Simulation summary

formula  symmetry  functional  magnetic moment [Bohr magnetons per atom]  measured
BiFeTeO$_6$  No. 163  r2SCAN+U  0.00  -
Cs$_7$Mn$_2$Br$_{11}$  No. 12  r2SCAN+rVV10  0.00  -
Ti$_2$TcO$_6$  No. 162  r2SCAN+U  0.00  -
Co4Sb3As9  R3  GGA-PBE  0.00  -
LiBaVO$_4$  No. 173  GGA-PBE  0.00  -
Bi2ThBa  Fm-3m, #225  r2SCAN+rVV10  0.00  -
NaHfON  No. 156  r²SCAN  0.00  -
NaFeO2  P213  r2SCAN+U  0.00  NaFeO2 (R-3m): saturation moment per atom = 1.25 μB (in a saturating field, pulsed-field magnetization to 25 T)